Simulation summary

Within PBEsol, ordered Sc0.625Al0.375N [Cmm2, #35] is found to have a V/N of 10.2 Å³ per atom.
fcc Sc was studied in LDA, where its V/N equals 22.3 Å³ per atom. In the lab, it shows a volume of 23.41 Å³/atom (diffraction).
Within MACE-MPA-0 (machine-learned potential), LaPtIn [P-62m, #189] is found to have a V/N of 24.3 Å³ per atom.
ordered Zr0.5Ti0.5GeSi [F222, #22] was studied in PET-OMat-S (machine-learned potential), where its V/N equals 16.5 Å³ per atom.
Within PET-OMAD-S (machine-learned potential), ordered NaAgSe0.5Te0.5 [P4mm, #99] is found to have a V/N of 23.1 Å³ per atom.
MgCd2ZnS4 [P3m1] was studied in PET-OMAD-S (machine-learned potential), where its V/N equals 22.8 Å³ per atom.
cubic perovskite CsHgF3 was studied in WC, where its V/N equals 19.2 Å³ per atom. Measurements on it find a volume of 19.09 Å³/atom (diffraction).
ordered Na0.75Li0.25H [Pm-3m, #221] was studied in r2SCAN, where its V/N equals 12.5 Å³ per atom.
AlSi2 [R-3m, #166] was studied in WC, where its V/N equals 17.4 Å³ per atom.
Within PET-OMat-S (machine-learned potential), PdPtSi [Pm, #6] is found to have a V/N of 14.7 Å³ per atom.
Within PBEsol, Ru2Rh [C2/m, #12] is found to have a V/N of 13.4 Å³ per atom.
Within PET-OMat-S (machine-learned potential), AuYSe2 [P3m1, #156] is found to have a V/N of 28.0 Å³ per atom.
Within rev-vdW-DF2, GeBi2Te4 [R-3m] is found to have a V/N of 32.4 Å³ per atom. Measurements on GeBi2Te4 (R-3m) find a volume of 29.61 Å³/atom (diffraction).
BiAsFeAlO6 [R3, #146] was studied in PET-OMat-S (machine-learned potential), where its V/N equals 12.7 Å³ per atom.
WMo2S4Se2 [Cm, #8] was studied in SevenNet-l3i5+D3(BJ) (machine-learned potential), where its V/N equals 18.0 Å³ per atom.
IrCu2Al3 [Cmmm, #65] was studied in PBEsol, where its V/N equals 13.1 Å³ per atom.
Within MACE-MPA-0 (machine-learned potential), TiNbVTaO8 [Pm] is found to have a V/N of 11.7 Å³ per atom.
AlGaAs2 [P4/mmm] was studied in PBEsol, where its V/N equals 18.4 Å³ per atom.
rock-salt KCl [Fm-3m] was studied in r2SCAN, where its V/N equals 30.7 Å³ per atom. In experiments on it, the volume is 31.15 Å³/atom (diffraction).
Within MACE-MPA-0 (machine-learned potential), ilmenite-type LiTaO3 is found to have a V/N of 11.6 Å³ per atom. Measurements on LiTaO3 (R3c) find a volume of 10.56 Å³/atom (diffraction).
Within PET-MAD-S 1.6 (machine-learned potential), ordered CdS0.2Te0.8 [Cm, #8] is found to have a V/N of 33.1 Å³ per atom.
Within LDA, Sn2HfGeN4 [Cm, #8] is found to have a V/N of 14.8 Å³ per atom.
Within PET-OMat-S (machine-learned potential), VCr3B3C [Amm2, #38] is found to have a V/N of 8.3 Å³ per atom.
Within r2SCAN, Cd4Zn2SeSTe4 [C2, #5] is found to have a V/N of 30.1 Å³ per atom.